{"formula": "TaZrAlO6", "sg": "No. 102", "xc": "r2SCAN meta-GGA", "E_form [eV atom⁻¹]": -3.3}
{"formula": "Sc2CsCl7", "sg": "No. 11", "xc": "r2SCAN+rVV10", "E_form [eV atom⁻¹]": -2.5}
{"formula": "AlZn2AgTe4", "sg": "No. 82", "xc": "r2SCAN meta-GGA", "E_form [eV atom⁻¹]": -0.5}
{"formula": "roquesite (InCuS2)", "xc": "r2SCAN meta-GGA", "E_form [eV atom⁻¹]": -0.6, "experimental value": "formation enthalpy -221.7 kJ/mol"}
{"formula": "Ni4Sc3Si4", "sg": "No. 71", "xc": "r2SCAN meta-GGA", "E_form [eV atom⁻¹]": -0.9}
{"formula": "Se2I2", "sg": "No. 41", "xc": "r2SCAN+rVV10", "E_form [eV atom⁻¹]": 0.0}
{"formula": "GaHf3C", "sg": "No. 63", "xc": "r2SCAN meta-GGA", "E_form [eV atom⁻¹]": -0.8}
{"formula": "Al2Th2C3", "sg": "No. 58", "xc": "r2SCAN meta-GGA", "E_form [eV atom⁻¹]": -0.5}
{"formula": "TaK3Te4", "sg": "No. 217", "xc": "r2SCAN+rVV10", "E_form [eV atom⁻¹]": -0.9}
{"formula": "MnYGe2", "sg": "No. 55", "xc": "r2SCAN meta-GGA", "E_form [eV atom⁻¹]": -0.6}
{"formula": "Mo3Sr4O10", "sg": "No. 139", "xc": "r2SCAN meta-GGA", "E_form [eV atom⁻¹]": -2.7}
{"formula": "Sr2PtO3", "sg": "Immm", "xc": "r2SCAN meta-GGA", "E_form [eV atom⁻¹]": -2.3}